{"formula": "PtCoO2", "sg": "R-3m", "case": "(11-20) surface, 4.2 Å film", "xc": "PBE", "DOS near EF (about ±0.2 eV) [states/eV per atom]": 0.848}
{"formula": "Au4Ti", "sg": "I4/m", "case": "(110) face, 13.6-Å-thick slab", "xc": "LDA", "calculated energy band gap [eV]": 0.0}
{"formula": "L11 CuNi", "sg": "R-3m", "case": "(10-10) face, 5.0-Å-thick slab", "xc": "LDA", "DOS near EF (about ±0.2 eV) [states/eV per atom]": 1.308}
{"formula": "ordered GaTe0.5Se0.25S0.25", "sg": "Cm", "case": "sheet, 2 layers thick", "xc": "HSE06@PBE", "calculated energy band gap [eV]": 1.7}
{"formula": "elemental selenium", "sg": "C2", "experiment": "Se (P21/c): volume 28.47 Å³/atom (173 K, diffraction)", "xc": "rVV10", "volume [Å³ per atom]": 27}
{"formula": "Br6IrTi", "sg": "C2", "case": "sheet, layer count 1", "xc": "r²SCAN+rVV10", "total magnetic moment per atom [μB/atom]": 0.1}
{"formula": "Ni4Si3Ge", "sg": "Pm", "xc": "PBEsol", "remark": "doubtful: it includes the strain energy of another functional's geometry", "ΔE_mix vs. Pnma NiGe and Pnma NiSi [meV/atom]": 7.064}
{"formula": "AuCu5", "case": "(001) film, approx. thickness: 13 Å, orientation: {111} (parent cubic basis), substitution: Zn for outermost Cu", "xc": "PBE", "nearest-neighbor distance averaged over all atoms [Å]": 2.597, "thickness excluding van der Waals radii [Å]": 11.36, "nearest-neighbour distance from a substitution site to the rest of the slab [Å]": 2.814}
{"formula": "stannic selenide", "sg": "I-42d", "case": "(110) face, 10.2-Å-thick slab", "experiment": "SnSe2 (P-3m1): electron affinity 5.18 eV (n-type)", "xc": "PW91", "electron affinity χ [eV]": 4.7}
{"formula": "GeSi2O6", "sg": "C2", "case": "neutral Si-on-Ge antisite, 36-atom cell, from the pure elements", "xc": "PBE", "remark": "doubtful: it includes the strain energy of another functional's geometry", "formation enthalpy [eV]": -3.9}
{"formula": "LiMnNbO4", "sg": "P4_322", "case": "neutral lithium on the manganese site (Li_Mn), 28-atom simulation cell, with respect to the elemental phases", "xc": "PBE", "formation enthalpy [eV]": -1.5}
{"formula": "Ag6InSn", "sg": "P4/mmm", "case": "neutral In vacancy, 32-atom cell, from the pure elements", "xc": "r2SCAN", "remark": "doubtful: it includes the strain energy of another functional's geometry", "formation enthalpy [eV]": 0.7}
{"formula": "magnesium monoxide", "sg": "Fm-3m", "case": "(110) face, 17.9-Å-thick slab", "experiment": "MgO (Fm-3m): electron affinity 1 eV", "xc": "r²SCAN+rVV10", "electron affinity χ [eV]": 2.2}
{"formula": "ZrTiCoSi2", "sg": "I-4m2", "case": "(100) surface, 3.8 Å film", "xc": "revPBE", "remark": "doubtful: it includes the strain energy of another functional's geometry", "surface energy σ [J m⁻²]": 1.7}
{"formula": "GeSiTaZr", "sg": "Pmmm", "xc": "PBE", "Ta–neighbour distance averaged over the 4 closest atoms [Å]": 2.688}
{"formula": "ordered Sb2Te1.5Se1.5", "sg": "P1", "case": "neutral selenium vacancy (V_Se) (site 3 of 3), 30-atom simulation cell, with respect to the elemental phases", "xc": "LDA", "formation enthalpy [eV]": 1.9}